PbSrF4 (P4/mmm, tetragonal) by GGA-PBEsol (remark: without LO-TO splitting) => highest Γ-point phonon frequency 339 cm^-1
Al2CoTa (Fmmm, orthorhombic) by GGA-PBEsol => density of states within about 0.4 eV of the Fermi energy 0.928 states/eV per atom, maximum atom-resolved spin moment 0.997 μB
GaInO3 (R3c, rhombohedral), biaxially strained by +3% in the (0001) plane by AM05 => hole effective mass (harmonic mean over directions) 1.689 mₑ, strain energy 22.56 meV/atom, average in-plane stress (σ_xx + σ_yy)/2 (tensile > 0) 10.39 GPa
PtZrGe (F-43m, cubic) by GW (G₀W₀@PBE) => computed energy gap 1.56 eV
InGaAlSb3 (P3m1) by PET-MAD-S 1.6 (machine-learned potential) => C44 21.12 GPa, Hill-averaged Poisson ratio 0.280, theoretical Vickers hardness (H_v, empirical model) 3.623 GPa, longitudinal sound velocity v_l (polycrystalline) 3.913 km s⁻¹, transverse acoustic velocity v_T in polycrystalline form 2.163 km s⁻¹, θ_D^el 228.1 K
ZnCd2S3 (Imm2, orthorhombic) by r2SCAN+D4 => volume per atom 23.0 Å^3/atom
anatase titanium dioxide (I41/amd, tetragonal), biaxially strained by +0.75% in the (001) plane by GGA-PBEsol => strain energy 1.080 meV/atom, average in-plane stress (σ_xx + σ_yy)/2 (tensile > 0) 2.170 GPa
CoTiSr2O6 (P4/mmm, tetragonal), uniaxial [001] strain of +1.5% by GGA-PBEsol (remark: doubtful: the k-mesh, or the interpolation on it, may be too coarse) => total magnetic moment per atom 0.17 Bohr magnetons per atom
ordered Na0.5Li0.5ScTe2 (P4/mmm, tetragonal) by PET-OMAD-S (machine-learned potential) => ΔH_f -1.05 eV atom⁻¹
CuNiAl2 (Fm-3m, cubic) by GGA-PBE => lowest ω_opt(Γ) (< 0 if imaginary) 136.8 cm^-1
Ni3Sc (Pm-3m, cubic) by PET-OMat-S (machine-learned potential) => longitudinal sound velocity v_l (polycrystalline) 5.698 km s⁻¹, transverse acoustic velocity v_T in polycrystalline form 3.039 km s⁻¹, θ_D^el 433.5 K
ordered MgSn0.5Si0.5N2 (I-4, tetragonal), biaxially strained by -3% in the (100) plane by GGA-PBEsol => c 8.534 Å, crystal density 4.416 g/cm3, mean nearest-neighbor separation 1.868 Å, min. Sn–1NN distance 2.043 Å, longest Sn–X distance (X = first-shell neighbor) 2.051 Å, relative change in the (100) interplanar spacing 2.930 %
potassium magnesium fluoride fluoroperovskite, biaxially strained by -1% in the (110) plane by GGA-PBE => volume per atom 13.1 Å^3/atom [experiment: unstrained KMgF3 (Pm-3m): volume 12.67 Å³/atom (diffraction)]
InNaClBr (Amm2, orthorhombic) by rev-vdW-DF2 => volume per atom 29.2 Å^3/atom
KAgGeF6 (F-43m), on the lattice of KAgSiF6 by GGA-PBE => computed energy gap 2.03 eV
W (Fm-3m) by GGA-PBEsol (remark: doubtful: the cell is unstable against strain in DFT) => C11 82.09 GPa, C12 412.0 GPa, C44 -128.6 GPa